- BAlP2 (R3m, rhombohedral), (11-20) surface plane, thickness t = 7.0 Å: PBE (remark: doubtful: it includes the strain energy of another functional's geometry) surface energy 0.69 J/m²
- NbH (I4/mmm, tetragonal), Sb on the Nb site (Sb_Nb), 1 out of 16: MACE-MPA-0 (machine-learned potential) (remark: doubtful: it relaxed to a cell whose proportions differ from the given one's by over 8%) substitution energy 1.46 eV
- MgAg (P4/mmm, tetragonal), Au on the Ag site (Au_Ag), doped at 1 in 16, biaxially strained by +1.5% in the (001) plane: PBE lattice constant a 3.383 Å, lattice constant c 3.271 Å, mean distance from the doped site to its 14 nearest neighbours 3.084 Å, change in volume per atom -0.203 %
- ThCr2Si2-type BaCo2As2, Zn on the Co site (Zn_Co), x_Zn = 10%: PBE density of states within about 0.4 eV of the Fermi level 0.798 states/eV per atom, spin polarisation near the Fermi level 3.26 %, net spin moment of the cell 4.717 μB, largest spin moment on one atom 0.553 μB
- TaTiC2 (P4/mmm): PET-MAD-S 1.6 (machine-learned potential) formation energy -0.95 eV per atom
- Ba2OI2 (Ibam, orthorhombic), P on the O site (P_O), 1 out of 10: r2SCAN+rVV10 (remark: doubtful: it includes the strain energy of another functional's geometry) substitution energy 6.01 eV
- SnSSe (P3m1, trigonal), nanosheet, 4 monolayers: PBE+D3 calculated band gap 0.72 eV [measured: SnSSe (alloy, P-3m1): band gap 1.59 eV (nanostructure, diffuse reflectance)]
- wurtzite GaN (P63mc), (10-10) surface, 8.4 Å film: HSE06@PBE electron affinity 3.88 eV [measured: electron affinity 4.06 eV ((10-10) face, scanning tunnelling spectroscopy in vacuum)]
- MoN (P63/mmc, hexagonal): vdW-DF-cx density of states within about 0.2 eV of the Fermi level 0.392 states/eV per atom
- PdPtGe (Pm, monoclinic), Zn on the Pd site (Zn_Pd) (site 1 of 3), x_Zn = 11.1%: r2SCAN density of states within about 0.4 eV of the Fermi level 0.187 states/eV per atom
- Nb4TaN5 (Amm2): r2SCAN density of states within about 0.4 eV of the Fermi level 0.089 states/eV per atom
- HfO2 (Pca21), (100) surface, 10.4 Å film: PBE0@PBE calculated smallest direct gap 6.701 eV [measured: bulk HfO2 (monoclinic, P21/c): smallest direct gap 5.61 eV (powder, 300 K, diffuse reflectance)]
- 2H-WSSe (P63mc), sheet, 1 layer: r2SCAN+rVV10 calculated band gap 1.84 eV [measured: WSSe (P3m1): optical gap 1.84 eV (film, 1 layer, photoluminescence band centre)]
- Si2GeC (Pm, monoclinic): GFN1-xTB (tight binding) density of states within about 0.4 eV of the Fermi level 0.097 states/eV per atom, energy of mixing from SiGe and SiC in the Pm structure 20.01 meV/atom
- HFeSe2 (Pnnm, orthorhombic), (010) surface plane, thickness t = 5.9 Å: PET-OMat-S (machine-learned potential) surface energy 0.23 J/m²
- HfS3 (P21/m, monoclinic): PBE+D3(BJ) formation energy -1.36 eV per atom
- CdZnO2 (R3m, rhombohedral), (11-20) surface plane, thickness t = 5.1 Å: PBE+D3(BJ) electron affinity 4.58 eV
- GaAl2P2N (Imm2, orthorhombic), (100) surface plane, thickness t = 7.2 Å: LDA ionization potential 5.41 eV
- AgInSe2 (P4/nmm, tetragonal), (100) surface plane, thickness t = 7.8 Å: PBEsol ionization potential 4.97 eV
- In2S2Se (C2, monoclinic), (100) surface plane, thickness t = 19.8 Å: PBE surface energy 0.27 J/m²
- AuIn2, film with its surfaces parallel to the (111) planes, ≈11 Å thick, In → Sn substitution at the outermost In sites: r2SCAN work function 4.35 eV
- Zn4ZrP2As2 (P4/mmm, tetragonal): revPBE density of states within about 0.4 eV of the Fermi level 0.170 states/eV per atom
- spinel MgGa2O4 (Fd-3m): PBE calculated widest gap near the Fermi level 3.092 eV, calculated gap between filled and empty levels 3.092 eV
- Sn2Ge3SeTe4 (Cm): PBEsol shortest distance between two atoms 2.570 Å
- L10 PdAu (P4/mmm, tetragonal), In on the Pd site (In_Pd), 1 out of 16: r2SCAN density of states within about 0.4 eV of the Fermi level 0.514 states/eV per atom
- α-GeTe (R3m, rhombohedral), (11-20) surface plane, thickness t = 12.7 Å: PBE0@PBE calculated band gap 1.62 eV [measured: bulk GeTe (distorted rock salt, R3m): band gap 0.6 eV]
- NbMoSe4 (P-6m2, hexagonal), W on the Mo site (W_Mo), 1 out of 4: GFN1-xTB (tight binding) density of states within about 0.4 eV of the Fermi level 0.562 states/eV per atom
- InGa (Pm-3m, cubic), (110) surface plane, thickness t = 7.5 Å: PBE density of states within about 0.2 eV of the Fermi level 0.469 states/eV per atom
- In2GaAlSb4 (Pmm2, orthorhombic): PBEsol volume 31.7 Å³ per atom
- Ga2Al2GeO8 (C2/m, monoclinic), (001) surface plane, thickness t = 15.2 Å: PBE (remark: doubtful: it includes the strain energy of another functional's geometry) surface energy 1.51 J/m²
- SiPBr (Ima2, orthorhombic): PBE+D3(BJ) calculated widest gap near the Fermi level 0.958 eV, calculated gap between filled and empty levels 0.958 eV
- Mg6S2Se3Te (P3m1, trigonal): PBE0@PBE calculated widest gap near the Fermi level 2.928 eV, calculated gap between filled and empty levels 2.928 eV